Computed values

| Crystal | System | Theory | Volume [Å3/atom] | measured |
|---|---|---|---|---|
| A7 Sb | +0.5% strain applied along the [1-100] axis | PBE+D3(BJ) | 29.7 | unstrained Sb (R-3m): volume = 30.21 Å³/atom (299 K, diffraction) |